Simulation summary

At the DFT-PBEsol level, HfTa₂NbC₄ (I4/mmm) shows a theoretical band gap of 0.00 eV.
At the DFT-PBE level, In₂GaAlO₆ (R3) (uniaxial strain ε = +0.75% along [0001]) shows a theoretical band gap of 1.89 eV.
According to HSEsol, KBa₄Bi₃O (I4/mcm) has a theoretical band gap of 1.23 eV.
At the DFT-PBEsol level, Sr₃LaTaAl₃O₁₂ (Amm2) (uniaxial strain ε = -1.6% along [100]) shows a theoretical band gap of 0.00 eV.
In experiments on unstrained ZrO2 (tetragonal, P42/nmc), the band gap is 5.8 eV. According to DFT (LDA), t-zirconium(IV) oxide (in the SnO₂ lattice) has a theoretical band gap of 3.98 eV.
At the r²SCANh level, ZnCdCu₂F₈ (I422) shows a theoretical band gap of 3.87 eV.
At the PBE0@PBE level, SnSi₂O₆ (C2) (-0.8% biaxial strain parallel to (001)) shows a theoretical band gap of 6.00 eV.
At the DFT (LDA) level, a free-standing 2D crystal of Ga₄Te₂SeS (biaxially strained in plane by -2.4%) shows a theoretical band gap of 1.38 eV.
At the DFT-PBE level, TiNbO₄ (Cmmm) shows a theoretical band gap of 0.00 eV.
At the DFT-PBE level, RbLaTiO₄ (I4mm) (-0.8% biaxial strain parallel to (100)) shows a theoretical band gap of 2.54 eV.
According to HSEsol, ScAl₃O₆ (P3̄m1) has a theoretical band gap of 5.76 eV.
According to rev-vdW-DF2, Sn3S2Se (C2/m) (+2% uniaxial strain along [001]) has a theoretical band gap of 0.28 eV.
In experiments on HgTe (F-43m), the band gap is 0 eV (a semimetal, at an unstated temperature). At the DFT-HSE06 level, cinnabar mercury(II) telluride shows a theoretical band gap of 1.06 eV.
According to HSE06@PBE, YSi₂TaO₈ (I4̄m2) (+3% [001]/[110] shear strain) has a theoretical band gap of 5.48 eV.
Experimentally, YBa2TaO6 (Fm-3m) at ambient pressure has a band gap of 4.6 eV (powder, diffuse reflectance). According to HSE06@PBE, YBa₂TaO₆ (P4/mmm) (at 12 gigapascals) has a theoretical band gap of 2.30 eV.
According to GLLB-SC, W₂Mo₂S₅Se₃ (Pm) (uniaxial strain ε = +2.4% along [100]) has a theoretical band gap of 1.21 eV.